Simulation summary

PBE+U gives Ba₃NiP₂O₉ (P6₃/mmc, #194) a maximum spin magnetic moment on a single atom of 1.830 μB.
PBEsol predicts that CrTiCN (R3m, #160) ((0001) plane strained biaxially by -2%) (remark: doubtful) has a maximum spin magnetic moment on a single atom of 0.866 μB.
LDA predicts that a sheet of CoBr2 has a maximum spin magnetic moment on a single atom of 0.814 μB.
PBE+U predicts that NaLiV₂O₆ (C2/c, #15) has a maximum spin magnetic moment on a single atom of 0.000 μB.
PBE gives Y₆V₆P₁₇ (Fmm2, #42) a maximum spin magnetic moment on a single atom of 1.690 μB.
r²SCAN predicts that Ca₂FeNbO₆ (P2₁/m, #11) has a maximum spin magnetic moment on a single atom of 4.090 μB.
PBE+U gives Au₁₀NiPb₃O₁₂ (C2, #5) a maximum spin magnetic moment on a single atom of 1.780 μB.
Measurements on MnBr2 (CdI2 type, P-3m1) find an ordered moment of 5 μB (for Mn). LDA gives manganese(II) bromide (C2/m, #12) a maximum spin magnetic moment on a single atom of 4.691 μB.
AM05 predicts that MgCoO₂ (Pmn2₁, #31) ((010) plane strained biaxially by -1%) has a maximum spin magnetic moment on a single atom of 2.494 μB.
When Fe (γ (fcc)) is measured, the ordered moment is 0.7 μB (for Fe, precipitates in fcc copper, 1.5-4.6 K, neutron diffraction). PBE gives iron (I4̄3m, #217) a maximum spin magnetic moment on a single atom of 2.903 μB.
PBE gives a 2D sheet of vanadium disulfide (same cell size and shape as TaS₂) a maximum spin magnetic moment on a single atom of 0.880 μB, a N(E) within ~0.2 eV of E_F of 0.331 states/eV per atom and a spin polarization near E_F of -39.81 %.
As measured, unstrained MnO2 (P42/mnm) has an ordered moment of 2.34 μB (for Mn). PBE gives MnO2 (P42nm) (+3% biaxial strain in the (001) plane, other dimensions held) a maximum spin magnetic moment on a single atom of 2.292 μB, a total energy per atom referenced to zero strain of 23.20 meV atom⁻¹ and a mean in-plane stress σ_∥ (positive = tensile) of 12.10 GPa.
r²SCAN predicts that Y₂MnAsO₇ (Imma, #74) has a maximum spin magnetic moment on a single atom of 3.770 μB.
PBE+U predicts that YHgCr3O8 (P63mc) has a maximum spin magnetic moment on a single atom of 2.620 μB.
r²SCAN predicts that SrCo₃O₄ (P1, #1) has a maximum spin magnetic moment on a single atom of 2.550 μB.
r²SCAN predicts that Ni₉Al₂Ge (P4/mmm, #123) ((100) plane strained biaxially by +2.25%) has a maximum spin magnetic moment on a single atom of 0.394 μB.
PBE+U predicts that CsCoAs₃O₉ (P1, #1) has a maximum spin magnetic moment on a single atom of 2.750 μB.
PBE+U gives BaFe₄O₆ (C2/m, #12) a maximum spin magnetic moment on a single atom of 4.110 μB.
PBE predicts that ilmenite-type manganese metastannate (under biaxial strain of -2.25% in the (0001) plane, other dimensions fixed) has a maximum spin magnetic moment on a single atom of 4.409 μB, a total energy per atom referenced to zero strain of 16.31 meV atom⁻¹ and a mean in-plane stress σ_∥ (positive = tensile) of -9.343 GPa.
PBE+U predicts that Li₂Cr₃SbO₈ (R3̄m, #166) has a maximum spin magnetic moment on a single atom of 2.970 μB.
r²SCAN gives V₂TlO₄ (Pnma, #62) a maximum spin magnetic moment on a single atom of 1.870 μB.
PBE gives Ni₃BP (Cmcm, #63) a maximum spin magnetic moment on a single atom of 0.000 μB.
PBE predicts that Mn₄FeC₂ (P1, #1) has a maximum spin magnetic moment on a single atom of 1.970 μB.
PBE+U gives Cu₂FeInF₇ (Imma, #74) a maximum spin magnetic moment on a single atom of 3.780 μB.
LDA+U predicts that CsRbMnHgF6 (P42/mmc) has a maximum spin magnetic moment on a single atom of 4.398 μB.
In experiments on MnGa2Se4 (I-4), the ordered moment is 4.8 μB (for Mn, neutron powder diffraction at 4.2 and 3 K). LDA predicts that MnGa2Se4 (I-42m) has a maximum spin magnetic moment on a single atom of 4.581 μB.
PBEsol predicts that rokühnite (H₄FeO₂Cl₂) has a maximum spin magnetic moment on a single atom of 3.276 μB.
PBEsol gives FeAlO₃ (R32, #155) (pressurized to 2 GPa) a maximum spin magnetic moment on a single atom of 3.357 μB.
PBEsol gives CsCrP₂Se₇ (C2, #5) ([100] axis strained uniaxially by +0.5%) a maximum spin magnetic moment on a single atom of 2.870 μB.
r²SCAN predicts that CaMn2Si4O12 (C2) (remark: doubtful: differences from other cells or methods may come from unequal k-meshes, smearings or other settings) has a maximum spin magnetic moment on a single atom of 3.289 μB.
When MnTe (NiAs type, P63/mmc) is measured, the ordered moment is 5 μB (for Mn). optB88-vdW+U gives manganese telluride (Cmc2₁, #36) a maximum spin magnetic moment on a single atom of 4.490 μB.
PBE predicts that Fe4Co8GaSi3 (R-3m) has a maximum spin magnetic moment on a single atom of 2.840 μB.